Computed values

| compound | symmetry | system | theory | bulk modulus [GPa] | measured |
|---|---|---|---|---|---|
| rhombohedral ordered Cs₁.₅Rb₀.₅O | R3̄m | - | r²SCAN+rVV10 | 14 | - |
| orthorhombic IrNiY₂ | Pmc2₁ | spin polarisation off | r2SCAN meta-GGA | 98 | - |
| TaCoCuAl4 | P4/mmm | - | r2SCAN meta-GGA | 148 | - |
| Li4Pt2PbSi | P-4m2 | - | r2SCAN meta-GGA | 85 | - |
| half-Heusler AlLiSi | - | - | DFT (PBE) | 63 | - |
| CmHfTa3C5 | R3m | - | r2SCAN meta-GGA | 260 | - |
| orthorhombic Ir₂Ru₃V₃ | Cmmm | - | r2SCAN meta-GGA | 296 | - |
| tetragonal CuLi₂SiO₄ | I4̄2m | - | r2SCAN meta-GGA | 107 | - |
| hexagonal MgLiB | P6₃/mmc | - | r2SCAN meta-GGA | 46 | - |
| hexagonal Al₅Mo | P6₃22 | - | DFT (PBE) | 120 | - |
| Ru2CuBe3 | P-3m1 | - | r2SCAN meta-GGA | 209 | - |
| LaNi2Zn3 | P6/mmm | - | DFT (PBE) | 95 | - |
| rhombohedral copper chromium disulfide | R3m | - | DFT (PBE) | 87 | - |
| rhombohedral Li₂GeTeO₆ | R3 | - | r²SCAN+rVV10 | 99 | - |
| tetragonal TcVCrO₆ | P4₂nm | - | r²SCAN+U | 246 | - |
| hexagonal V₆Ge₂Si | P6̄2m | - | r2SCAN meta-GGA | 121 | - |
| Lu3Ir7B2 | R-3m | no spin | DFT (PBE) | 219 | - |
| Li3Sc2S4Cl | R-3m | - | r2SCAN meta-GGA | 54 | - |
| α-AlLiSi₂O₆ | - | - | DFT (PBE) | 130 | bulk modulus 145 GPa (resonant ultrasound spectroscopy) |
| trigonal Pd₂HgTe₃ | P3̄m1 | - | r²SCAN+rVV10 | 55 | - |
| rhombohedral NiHgO₂ | R3̄m | - | r²SCAN+U | 128 | - |
| cubic thallium(I) chloride | Fm3̄m | - | r2SCAN meta-GGA | 22 | TlCl (cubic, Pm-3m): bulk modulus 23.6 GPa (single crystal, 293 K, from single-crystal elastic constants) |
| cubic ordered Cs₀.₅K₀.₅TlF₃ | Fm3̄m | - | r2SCAN meta-GGA | 51 | - |
| orthorhombic titanium monoselenide | Pnma | - | DFT (PBE) | 105 | - |